How well do first-principles methods describe Sm2Te3 (Pnma)?

Band gap: calculated: DFT-LDA 0.00 eV | lab: 0.7 eV
Density: calculated: HSE06+D3 7.63 g/cm³; r²SCAN 7.1 g/cm³; r2SCAN+rVV10 7.23 g/cm³; DFT-LDA 7.628 g/cm³ | lab: 7.31 g/cm³ (orthorhombic)